Computed values

Q: What does PET-OMAD-S (machine-learned potential) give for zirconium(IV) oxide (ZrO₂) in P4₂/nmc, #137 (ε_biax = -2% in the (110) plane)?
A: The cell volume per atom is 10.7 Å3/atom.
As measured, unstrained ZrO2 (P42/nmc) has a volume of 11.13 Å³/atom (diffraction).

Q: What does rev-vdW-DF2 give for Pt3S2Se4 in C2/m (-0.8% uniaxial strain along [010])?
A: The density of electronic states g(E) within roughly 0.2 eV on either side of the Fermi level is 0.159 states/eV per atom, the strain energy per atom is 0.499 meV per atom and the axial stress under uniaxial loading (tensile positive) is -0.996 GPa.

Q: What does LAK give for Ti₂CN in P-3m1, #164?
A: The calculated energy band gap is 0.00 eV.

Task: estimate the PBE0 result for scandium orthoaluminate (ScAlO₃) in R32, #155.
Answer: calculated min. direct gap 7.129 eV

Task: estimate the PBE+D3(BJ) result for Pt₃TaSe₈ in P2/m, #10.
Answer: shortest Se nearest-neighbour distance 2.515 Å and longest Se–neighbour distance in the first coordination sphere 2.609 Å

Q: What does PET-OMat-S (machine-learned potential) give for NbTaScYO₈ in P2, #3 (ε_[001] = -3.6%, uniaxial)?
A: The cell volume per atom is 12.4 Å3/atom.

Task: estimate the revTPSS result for cubic lead hafnium oxide.
Answer: K_0 179 GPa
In the lab, PbHfO3 (orthorhombic perovskite, Pbam) shows a bulk modulus of 142 GPa.

Q: What does vdW-DF-C09 give for Nb₇TiN₈ in Pmmm, #47?
A: The cell volume per atom is 10.5 Å3/atom.

Q: What does DFT (PBEsol) give for an isolated sheet of Hf₂VS₆?
A: The density of electronic states g(E) within roughly 0.2 eV on either side of the Fermi level is 0.491 states/eV per atom, the spin polarization ratio near the Fermi energy is 97.92 % and the maximum spin magnetic moment on a single atom is 0.982 μB.

Task: estimate the DFT (PBE) result for Ni₄Si₃Ge in Pm, #6 (ε_biax = -0.75% in the (001) plane).
Answer: longest Si–neighbour distance in the first coordination sphere 2.729 Å and out-of-plane strain ε_⊥ for the (001) orientation 0.871 %

Task: estimate the optB88-vdW result for rock-salt YN in Fm-3m (remark: without LO-TO splitting).
Answer: ω_max(Γ) 184 1/cm

Q: What does HSE06 hybrid DFT give for TiSnMg₂O₆ in Pmm2, #25?
A: The calculated min. direct gap is 3.868 eV.